Formula	Symmetry	System	Method	Remark	Result	measured
ScInS₃	-	atomically thin sheet	GGA-PBEsol	-	mean distance to the closest neighbouring atom 2.530 angstrom; z_max − z_min of the atomic positions 5.911 angstrom; a 3.738 angstrom; avg. 1NN shell distance (S site) 2.625 angstrom	-
SnSi₄C₅	No. 119	-	GGA-PBEsol	-	a 3.169 angstrom; unit-cell parameter c 22.55 angstrom; calculated density 4.270 g/cm^3; mean distance to the closest neighbouring atom 1.922 angstrom; minimum distance from Si to its nearest neighbors 1.889 angstrom; distance from silicon to the furthest atom in its first coordination sphere 1.911 angstrom	-
ZrSnO₃	No. 221	-	GGA-PBEsol	-	calculated band gap Eg 1.7 eV	-
NbRh3	Pm-3m	-	GGA-PBE	-	density of electronic states g(E) within roughly 0.2 eV on either side of the Fermi level 0.591 states/eV per atom; ⟨vF⟩ 5.094 10⁵ m/s; G_VRH 148.0 GPa; E_Hill 371.4 GPa; elastic tensor component C11 399.1 GPa; elastic tensor component C12 179.4 GPa	-
Sn₃SiGe₄	No. 8	+1% biaxial strain in the (001) plane, other dimensions held	GFN1-xTB (tight binding)	-	strain energy 2.395 meV per atom; average of the two in-plane principal stresses (tension taken as positive) 1.395 GPa	-
Pt2Si	I4/mmm	-	PET-OMAD-S (machine-learned potential)	doubtful; without LO-TO splitting	ω_max(Γ) 328 cm⁻¹	-
AlPO₄ (aluminum orthophosphate)	No. 4	-3% biaxial strain in the (010) plane	GGA-PBE	-	distance from aluminum to the furthest atom in its first coordination sphere 1.758 angstrom; strain component in the direction normal to (010) 0.352 %	-
MgSiN2	R3m	-	GGA-PBE	-	E_f -0.8 eV atom⁻¹	-
GaInTe₂	No. 160	-	PBE+D3(BJ)	doubtful: the gap is so narrow that the bands may be crossed or inverted	calculated direct gap Eg,dir 0.103 eV	-
Zr₃BaO₆	No. 155	at 5 GPa	PET-MAD-S 1.6+D3(BJ) (machine-learned potential)	-	V/N 13 Å^3/atom	-
ZrHfN₂	No. 123	-0.8% biaxial strain in the (001) plane	r²SCAN	-	density of electronic states g(E) within roughly 0.2 eV on either side of the Fermi level 0.302 states/eV per atom; ⟨vF⟩ 10.31 10⁵ m/s; strain energy 3.239 meV per atom; average of the two in-plane principal stresses (tension taken as positive) -5.436 GPa	-
Fe2Co4InSb	R-3m	+4.5% shear strain between [11-20] and [1-100]	MACE-MPA-0 (machine-learned potential)	-	strain energy 6.916 meV per atom; tangential stress 3.705 GPa	-
MnV2O4	Fd-3m	-	GGA-PBEsol	not the ground state	net magnetization 1.2 μB/atom	saturation moment per atom = 0.3 μB (spinel, 4.2 K)
CoPtSTe	No. 160	-	PET-OMat-S (machine-learned potential)	doubtful: it includes the strain energy of another functional's geometry	E_f -0.1 eV atom⁻¹	-
theta-tantalum(III) nitride	No. 187	-	optB88-vdW	-	lowest optical phonon frequency at Γ (imaginary shown as negative) 510.8 cm⁻¹	-
hexagonal nickel monoselenide	No. 194	+2% biaxial strain in the (11-20) plane	GGA-PBE	-	density of electronic states g(E) within roughly 0.2 eV on either side of the Fermi level 0.591 states/eV per atom	-
SnC₅Si₂	No. 156	-	PET-OMat-S (machine-learned potential)	-	G_VRH 85.79 GPa; E_Hill 219.4 GPa; elastic tensor component C11 245.2 GPa; elastic tensor component C12 98.80 GPa; elastic tensor component C13 98.61 GPa; elastic tensor component C33 453.3 GPa	-
CsCl-type ScMg	-	+0.8% uniaxial strain along [110]	GGA-PBEsol	-	V/N 23 Å^3/atom	-
Zr₂LaNaO₆	No. 38	-	r2SCAN+D3(BJ)-ATM	-	calculated band gap Eg 3.9 eV	-
PtMnCs₂I₆	No. 164	-	GGA-PBE	-	calculated density 5.114 g/cm^3; mean distance to the closest neighbouring atom 3.120 angstrom; a 8.307 angstrom; unit-cell parameter c 6.939 angstrom; mean Pt-site bond distance (CN = 6) 2.856 angstrom	-
In2GaAlS6	P-6m2	-	MACE-MPA-0 (machine-learned potential)	-	G_VRH 30.60 GPa; E_Hill 81.64 GPa; elastic tensor component C11 119.6 GPa; elastic tensor component C12 80.50 GPa; elastic tensor component C13 47.05 GPa; elastic tensor component C33 149.8 GPa	-
FeNi₃	No. 166	-3.6% uniaxial strain along [0001]	GGA-PBE	-	density of electronic states g(E) within roughly 0.2 eV on either side of the Fermi level 1.200 states/eV per atom; ⟨vF⟩ 2.660 10⁵ m/s; spin polarization near EF -67.02 %; highest spin magnetic moment among all atomic sites 2.439 μ_B	unstrained FeNi3 (Pm-3m): ordered moment = 2.97 μB (for Fe, neutron diffraction)
InGaBi2	P4/mmm	+1.5% biaxial strain in the (001) plane	WC	-	density of electronic states g(E) within roughly 0.2 eV on either side of the Fermi level 0.550 states/eV per atom; ⟨vF⟩ 9.120 10⁵ m/s	-
Ni₃PdSi₄	No. 6	-	PET-OMat-S (machine-learned potential)	without LO-TO splitting	ω_max(Γ) 405 cm⁻¹	-